monoclinic Li<sub>2</sub>Ge<sub>2</sub>Se<sub>3</sub> (space group C2/m, No. 12) was studied in PET-MAD-S 1.6 (machine-learned potential), where its volume equals 23.5 Å³ per atom.

monoclinic Sr<sub>2</sub>SnIrO<sub>6</sub> (space group C2/m, No. 12) was studied in PBEsol, where its magnetic moment equals 0.08 μB per atom.

When MnSe (P63mc) is measured, the volume is 24.70 Å³/atom (diffraction). Within r2SCAN, hexagonal MnSe (space group P6<sub>3</sub>/mmc, No. 194) (remark: not the ground state; doubtful: it relaxed to a cell whose proportions differ from the given one's by over 8%) is found to have a volume of 20.6 Å³ per atom.

Within HSE06, TiIn7 (space group Fm-3m) is found to have a calculated band gap of 0.00 eV.

monoclinic Cu<sub>4</sub>AlGa<sub>2</sub>BS<sub>8</sub> (space group C2, No. 5) (biaxially strained by -1.5% in the (001) plane, cell otherwise fixed) was studied in PBEsol (remark: doubtful: two programs disagree under PBEsol), where its energy relative to the unstrained cell equals 5.758 meV/atom.

Within DD-r2SCANH, Pb2ScBiO6 (space group Fm-3m) (on the lattice of Ba2ScBiO6) is found to have a calculated band gap of 3.61 eV.

Within HSE06, monoclinic Na<sub>2</sub>AlGaS<sub>4</sub> (space group C2, No. 5) is found to have a calculated smallest direct gap of 3.953 eV.

Within PBEsol+D3, triclinic C<sub>9</sub>H<sub>6</sub>FNO<sub>3</sub>S (space group P-1, No. 2) is found to have a calculated band gap of 2.80 eV.

rhombohedral TaTiC (space group R3m, No. 160) was studied in SevenNet-l3i5 (machine-learned potential), where its shear modulus (Hill average) equals 63.41 GPa, its Young's modulus (Hill average) equals 168.6 GPa, its elastic constant C11 equals 268.7 GPa, its elastic constant C12 equals 133.2 GPa, its elastic constant C13 equals 111.1 GPa and its elastic constant C33 equals 238.7 GPa.

Within SevenNet-0 (machine-learned potential), monoclinic Co<sub>3</sub>Cu<sub>2</sub>Ni (space group C2/m, No. 12) is found to have a lowest optical phonon at the zone centre (negative if imaginary) of 102.6 cm⁻¹.

T′-La<sub>2</sub>CuO<sub>4</sub> (biaxially strained by +1.6% in the (100) plane) was studied in optB88-vdW+U, where its calculated band gap equals 0.00 eV.

Within PBEsol, Au6In2SnSb (space group Pmm2) is found to have a formation energy of -0.04 eV per atom.

Within SevenNet-l3i5 (machine-learned potential), Co2RuNi2Al5 (space group P4mm) (-1.5% uniaxial strain along [001]) is found to have an energy relative to the unstrained cell of 1.172 meV/atom and a uniaxial stress, positive in tension of -2.070 GPa.

In experiments on MgTi2O4 (Fd-3m), a = 8.474 Å (spinel, normal spinel) and the density is 4.05 g/cm³ (spinel, pycnometry). Within r2SCAN, spinel MgTi<sub>2</sub>O<sub>4</sub> is found to have a lattice constant a of 8.462 Å, a density of 4.035 g/cm³, a mean distance to the nearest neighbour of 1.979 Å, a shortest distance from Ti to its first shell of neighbours of 2.050 Å and a longest distance from Ti to its first shell of neighbours of 2.050 Å.

When NaAlSe2 (C2/c) is measured, the volume is 24.88 Å³/atom (diffraction). trigonal NaAlSe<sub>2</sub> (space group P-3m1, No. 164) was studied in PBEsol, where its volume equals 20.8 Å³ per atom.

tetragonal Ba<sub>4</sub>CuAgSb<sub>2</sub>O<sub>8</sub> (space group I4/mmm, No. 139) was studied in r2SCAN, where its volume equals 18.6 Å³ per atom.

BaZrO3 (space group I4/mcm) (+4.5% shear strain between [100] and [001]) was studied in PBEsol, where its mean distance to the nearest neighbour equals 2.237 Å, its shortest distance from Ba to its first shell of neighbours equals 2.801 Å and its longest distance from Ba to its first shell of neighbours equals 3.209 Å.

Ti2Pt3Ni3 (space group Pmmm) (-1% uniaxial strain along [010]) was studied in r2SCAN (remark: doubtful: the average over energy may be far from the value at the Fermi level itself, and can even change the other way), where its density of states within about 0.2 eV of the Fermi level equals 0.298 states/eV per atom.

Within r2SCAN, orthorhombic NbRuCoAl (space group Pmmm, No. 47) is found to have an orbital moment of the most magnetic element of 0.048 μB, a Poisson's ratio (Hill average) of 0.286, a longitudinal speed of sound in a polycrystal of 6.487 km/s, a transverse speed of sound in a polycrystal of 3.553 km/s and an elastic Debye temperature of 489.4 K.

A 2D form of HfSn<sub>2</sub>S<sub>6</sub> was studied in r2SCAN+rVV10, where its ionization energy equals 6.99 eV.

Ba2GdMoO6 (space group P-1) was studied in PBE+U, where its magnetic moment equals 0.00 μB per atom.

tetragonal ZrNbSi<sub>2</sub>Sb<sub>2</sub> (space group P4mm, No. 99) (cell parameters taken from ZrNbSi<sub>2</sub>As<sub>2</sub>) was studied in MS-PBEl, where its density of states within about 0.2 eV of the Fermi level equals 0.226 states/eV per atom.

Within PBEsol, rhombohedral Zr<sub>2</sub>Ti<sub>2</sub>CN<sub>3</sub> (space group R3m, No. 160) ([0001] axis strained uniaxially by -1.2%) is found to have a volume of 10.7 Å³ per atom.

tetragonal Hf<sub>2</sub>Ir<sub>3</sub>CuSi<sub>4</sub> (space group P-4m2, No. 115) was studied in r2SCAN, where its elastic constant C33 equals 291.5 GPa, its elastic constant C44 equals 57.06 GPa, its Poisson's ratio (Hill average) equals 0.391, its longitudinal speed of sound in a polycrystal equals 4.718 km/s, its transverse speed of sound in a polycrystal equals 2.000 km/s and its elastic Debye temperature equals 271.2 K.